Simulation summary

We ran OFR2 on Sc3In2GaN6 (P3m1) and found that its volume is 14.2 Å³ per atom. When Pb2ZnSnTe4 (R-3m) is calculated with DFT (PBEsol), the volume is 29.9 Å³ per atom. When Y2Hf3TiIr4 (C222) is calculated with PET-OMat-S (machine-learned potential), the volume is 21.3 Å³ per atom. When RbKTl2BrCl3 (Pm) is calculated with PET-MAD-S 1.6 (machine-learned potential), the volume is 34.7 Å³ per atom. When Sc2Hf3N4 (P-3m1) is calculated with DFT (PBEsol), the volume is 12.5 Å³ per atom. When TiSn3C4 (P3m1) is calculated with r2SCAN meta-GGA, the volume is 15.3 Å³ per atom. We ran MACE-MPA-0+D3(BJ) (machine-learned potential) on K2GeAs2 (Ibam) and found that its volume is 29.9 Å³ per atom. As measured, K2GeAs2 (Ibam) has a volume of 30.58 Å³/atom (diffraction). When SnPb3S3Se (Pmmm) is calculated with DFT (PBEsol), the volume is 25.9 Å³ per atom. When GdScO2 (R-3m) (at 12 GPa) is calculated with DFT (PBEsol), the volume is 15.5 Å³ per atom. We ran BLYP on ordered SrHf0.5Zr0.5P2 (P2/m) and found that its volume is 24.1 Å³ per atom. We ran vdW-DF on 4H-zinc monosulfide (+0.5% uniaxial strain along [0001]) and found that its volume is 21.1 Å³ per atom. When unstrained ZnS (4-layer polytype, P63mc) is measured, the volume is 19.81 Å³/atom (diffraction). We ran SOGGA on Cu2Te2S (C2/m) and found that its volume is 21.5 Å³ per atom. When chalcopyrite CuGaTe2 (I-42d) (-1.5% uniaxial strain along [110]) is calculated with PBEsol+D3(BJ), the volume is 25.7 Å³ per atom. We ran BEEF-vdW on Ge4S7O (Cm) and found that its volume is 20.9 Å³ per atom. When Ca3Sr3As4P2 (P-62m) is calculated with DFT-LDA, the volume is 26.2 Å³ per atom. We ran r2SCAN meta-GGA on HgMgSe2 (Pmc21) (+3.6% biaxial strain in the (001) plane) and found that its volume is 29.0 Å³ per atom. We ran HSE06 hybrid DFT on GdTeCl (P4/nmm) and found that its volume is 25.9 Å³ per atom. When Zr2AgIn (Pmmm) is calculated with r2SCAN meta-GGA, the volume is 20.8 Å³ per atom. We ran AM05 on K2CdSnS4 (C2) (-0.8% uniaxial strain along [010]) and found that its volume is 29.1 Å³ per atom. When mercury(II) selenide (HgSe) (P3221) (-2.25% uniaxial strain along [1-100]) is calculated with DFT (PBEsol), the volume is 25.1 Å³ per atom. When unstrained HgSe (F-43m) is measured, the volume is 28.15 Å³/atom (diffraction). We ran r2SCAN meta-GGA on La4SnS3 (I4/mmm) and found that its volume is 28.3 Å³ per atom. We ran PET-OMat-S (machine-learned potential) on ZnAs (Pbca) and found that its volume is 20.1 Å³ per atom. Measurements on it find a volume of 19.49 Å³/atom (300 K, diffraction). We ran HSE06 hybrid DFT on AgCd2InS4 (I-42m) (at 1.5 GPa) and found that its volume is 24.6 Å³ per atom. When ordered Mg0.5Zn0.5O (P-3m1) (+0.5% uniaxial strain along [0001]) is calculated with rigid-ion Morse (force field), the volume is 9.3 Å³ per atom. We ran r2SCAN meta-GGA on CsRbPdH4 (Pmmm) and found that its volume is 22.7 Å³ per atom. We ran PET-OMAD-S (machine-learned potential) on Ta2WMo (F-43m) and found that its volume is 16.4 Å³ per atom. We ran r²SCAN-L on In4C3 (R-3m) and found that its volume is 17.2 Å³ per atom. We ran DFT-LDA on ZrVAg (P4/nmm) (at 2.5 GPa) and found that its volume is 16.4 Å³ per atom. We ran SG4 on MgLa2Al (Fm-3m) and found that its volume is 27.8 Å³ per atom. We ran r2SCAN meta-GGA on TaRuIrCo (Pmmm) and found that its volume is 13.8 Å³ per atom. We ran r2SCAN meta-GGA on ordered In0.5Al0.5GaPBi (Amm2) and found that its volume is 27.1 Å³ per atom. When Ti2Ag (I4/mmm) is calculated with GAM, the volume is 17.7 Å³ per atom.